First-principles data

We ran vdW-DF3-opt2 on dicobalt boride (Co₂B) (space group #140) and found that its heat of formation is -0.24 eV atom⁻¹. We ran rVV10 on LiCa₃OsO₆ (space group #167) and found that its lattice parameter a is 9.339 Å and its length of lattice vector c is 10.827 Å. Measurements on it find a = 9.274, c = 10.78 Å (290 K, diffraction). We ran HSE06+D3 on KTaO3 (space group Pm-3m) and found that its heat of formation is -2.81 eV atom⁻¹. In experiments on KTaO3 (Pm-3m), the formation enthalpy is -1408 kJ/mol (perovskite, powder, calorimetry). We ran HSEsol on Ba₂In₂Se₅ (space group #61) and found that its calculated band gap E_g is 2.33 eV. We ran LDA on cerium(III) oxide (Ce₂O₃) (space group #164) and found that its heat of formation is -3.54 eV atom⁻¹. Experimentally, Ce2O3 (P-3m1) has a formation enthalpy of -1812 kJ/mol, or -3.757 eV/atom (powder, 298.15 K, solution calorimetry in HCl). We ran rev-vdW-DF2 on cubic barium zirconate (space group #221) and found that its rigidity modulus μ of the isotropic aggregate is 97.3 GPa, its effective isotropic Young modulus Y is 242 GPa, its ν (polycrystalline) is 0.244, its elastic stiffness constant C11 is 312 GPa, its elastic stiffness constant C12 is 80.2 GPa and its elastic stiffness constant C13 is 80.2 GPa. In experiments on it, the shear modulus is 103 GPa, the Young's modulus is 240.5 GPa (polycrystal, 96% dense, 298 K) and the Poisson's ratio is 0.237 (polycrystal, 96% dense, 298 K). We ran r²SCAN on Li₂In₂GeS₆ (space group #9) and found that its lattice parameter a is 12.305 Å, its length of lattice vector c is 12.253 Å and its lattice angle β is 110.09 °. As measured, Li2In2GeS6 (Cc) has a = 12.165, b = 7.084, c = 12.131 Å (single crystal, 296 K, single-crystal diffraction, on the paper's own axes). When manganese metasilicate clinopyroxene is calculated with PBEsol, the bulk elastic modulus is 80 GPa. In experiments on it, the bulk modulus is 102 GPa (clinopyroxene P21/c). We ran vdW-DF-cx on cubic cadmium fluoride and found that its lattice parameter a is 5.401 Å. When CdF2 (Fm-3m) is measured, a = 5.389 Å (fluorite). When titanium aluminum carbide 312 (Ti₃AlC₂) (space group #194) is calculated with optB86b-vdW, the average volume per atom is 12.6 Å³/atom. When alpha-manganese sulfide is calculated with HSE06+D3 (remark: D3 may have made this false), the calculated smallest valence-to-conduction band separation at the same k-point is 3.36 eV. When magnetoplumbite-type barium hexaferrite is calculated with HSE06, the spin moment at the Fe site is 4.00 Bohr magnetons and the spin moment at the O site is 0.39 Bohr magnetons. In the lab, BaFe12O19 (P63/mmc) shows an ordered moment of 4.27 μB (single crystal, for Fe, 4 K, single-crystal neutron diffraction).